{"compound": "AgCuSn₆", "space_group": "R3̄, rhombohedral", "method": "HSE06", "mean atomic volume [Å^3/atom]": 24.6}
{"compound": "HfNZr₂", "space_group": "Immm, orthorhombic", "system": "+0.75% biaxial strain in the (001) plane", "method": "PBEsol", "mean atomic volume [Å^3/atom]": 17.8}
{"compound": "CoIrLu₂", "space_group": "P4/mmm, tetragonal", "method": "CHGNet 0.3.0 (machine-learned potential)", "mean atomic volume [Å^3/atom]": 18.3}
{"compound": "C6H4ClNO2", "space_group": "P1", "method": "r²SCAN+D3(BJ)", "mean atomic volume [Å^3/atom]": 10.8, "measured": "volume = 11.08 Å³/atom (90 K, diffraction)"}
{"compound": "FeTi2Te4", "space_group": "C2/m", "method": "r²SCAN+rVV10", "mean atomic volume [Å^3/atom]": 21.9}
{"compound": "HgO", "space_group": "P63mc", "method": "rev-vdW-DF2", "remark": "doubtful", "mean atomic volume [Å^3/atom]": 17.9, "measured": "HgO (Imm2): volume = 16.13 Å³/atom (diffraction)"}
{"compound": "Cu4PbSiS4Se2", "space_group": "Cm", "method": "r²SCAN", "mean atomic volume [Å^3/atom]": 20.3}
{"compound": "RuO₄ (ruthenium tetroxide)", "space_group": "C2/c, monoclinic", "system": "at 3 GPa", "method": "HSE06+D3", "mean atomic volume [Å^3/atom]": 13.8}
{"compound": "IrPt₅TaW", "space_group": "Amm2, orthorhombic", "method": "PET-OMat-S (machine-learned potential)", "mean atomic volume [Å^3/atom]": 15.6}
{"compound": "YTeF", "space_group": "P63/mmc", "method": "SevenNet-0 (machine-learned potential)", "mean atomic volume [Å^3/atom]": 24.9}
{"compound": "Nb₃PtS₈", "space_group": "P3̄m1, trigonal", "method": "rev-vdW-DF2", "mean atomic volume [Å^3/atom]": 19.1}
{"compound": "Ga₂SSe₃Zn", "space_group": "P1, triclinic", "method": "PBEsol", "mean atomic volume [Å^3/atom]": 22.9}
{"compound": "As₂Ca₃Cu₃Sb", "space_group": "P6̄2m, hexagonal", "method": "MS1", "mean atomic volume [Å^3/atom]": 19.8}
{"compound": "Al3Se2S", "space_group": "P3m1", "method": "LDA", "mean atomic volume [Å^3/atom]": 22.9}
{"compound": "In₃Ru₇", "space_group": "C2/m, monoclinic", "method": "PBEsol", "mean atomic volume [Å^3/atom]": 15.2}
{"compound": "Fe₁₃Sn₃", "space_group": "Pm3̄m, cubic", "method": "PET-OMat-S (machine-learned potential)", "mean atomic volume [Å^3/atom]": 13.2}
{"compound": "Ba₃GeO", "space_group": "Pm3̄m, cubic", "method": "HSE06", "mean atomic volume [Å^3/atom]": 31.0}
{"compound": "CoPt3Al12", "space_group": "P4/mmm", "method": "EAM (force field)", "mean atomic volume [Å^3/atom]": 15.3}
{"compound": "Hf₂Ir₆NbSc₃", "space_group": "Cmmm, orthorhombic", "method": "MACE-MPA-0 (machine-learned potential)", "mean atomic volume [Å^3/atom]": 16.9}
{"compound": "SC16 GaAs", "space_group": "Pa-3", "method": "LDA", "mean atomic volume [Å^3/atom]": 20.4, "measured": "GaAs (F-43m): volume = 22.59 Å³/atom (diffraction)"}
{"compound": "BeCd₃Se₄", "space_group": "R3m, rhombohedral", "method": "HSE06", "mean atomic volume [Å^3/atom]": 25.9}
{"compound": "NpNi2Ge2", "space_group": "I4/mmm", "method": "LDA", "remark": "not the ground state", "mean atomic volume [Å^3/atom]": 15.1}
{"compound": "Ge₄HfPd₆", "space_group": "P6̄m2, hexagonal", "method": "HSE06", "mean atomic volume [Å^3/atom]": 15.8}
{"compound": "SiTe₂ (silicon ditelluride)", "space_group": "I4/mcm, tetragonal", "system": "at 3 GPa", "method": "HSE06", "mean atomic volume [Å^3/atom]": 24.4}